{"compound": "lead hafnium oxide (PbHfO3)", "space_group": "R3c, rhombohedral", "method": "r2SCAN+rVV10", "V/N [Å3/atom]": 14, "measured": "PbHfO3 (Pbam): volume = 14.12 Å³/atom (diffraction)"}
{"compound": "Ba3P2", "space_group": "P-3m1", "method": "DD-RSH-CAM", "theoretical smallest valence-to-conduction band gap at the same k-point [eV]": 1.199}
{"compound": "RbBrF2", "space_group": "P63/mmc, hexagonal", "system": "[0001]–[1-100] shear strain: +0.75%", "method": "DFT (r2SCAN)", "theoretical smallest valence-to-conduction band gap at the same k-point [eV]": 3.404}
{"compound": "RhPdZnGa", "space_group": "P4mm, tetragonal", "method": "PET-OMat-S (machine-learned potential)", "minimum optical phonon frequency ω_min at the Γ point (imaginary modes negative) [cm^-1]": 103.8}
{"compound": "Cu3Ag", "space_group": "P-6m2", "method": "WC", "elastic-constant Debye temperature T_D [K]": 309.9}
{"compound": "MgScIrGe", "space_group": "F-43m", "method": "MACE-MPA-0 (machine-learned potential)", "minimum optical phonon frequency ω_min at the Γ point (imaginary modes negative) [cm^-1]": 106.5}
{"compound": "MgZnGeS4", "space_group": "I-4", "system": "on the lattice of CdZnGeS4", "method": "DFT (r2SCAN)", "minimum optical phonon frequency ω_min at the Γ point (imaginary modes negative) [cm^-1]": 109.2, "ε_∞ (isotropic average)": 4.958, "n_∞ (orientational average)": 2.227, "birefringence (n_e − n_o)": 0.070}
{"compound": "TiNi2", "space_group": "Cmcm, orthorhombic", "method": "HISS", "remark": "doubtful", "theoretical energy band gap [eV]": 0.0}
{"compound": "Ba2CN2F2", "space_group": "P-3m1, trigonal", "method": "PET-MAD-S 1.6 (machine-learned potential)", "minimum optical phonon frequency ω_min at the Γ point (imaginary modes negative) [cm^-1]": 51.90}
{"compound": "Mg3WAs3", "space_group": "Cmcm", "method": "HSE12s", "theoretical energy band gap [eV]": 0.0}
{"compound": "Ti4ZrMo3C4", "space_group": "R3m, rhombohedral", "method": "PET-MAD-S 1.6 (machine-learned potential)", "remark": "doubtful: the cell is unstable against strain in DFT", "Voigt–Reuss–Hill shear modulus [GPa]": 69.78, "Hill-averaged Young's modulus [GPa]": 185.0, "elastic stiffness c11 [GPa]": 278.3, "elastic stiffness c12 [GPa]": 135.2, "elastic stiffness c13 [GPa]": 108.9, "elastic stiffness c33 [GPa]": 329.9}
{"compound": "Na2LiSbS4", "space_group": "P-42m, tetragonal", "method": "DFT (PBEsol)", "remark": "without LO-TO splitting", "maximum zone-center phonon frequency (no LO-TO splitting) [cm^-1]": 408}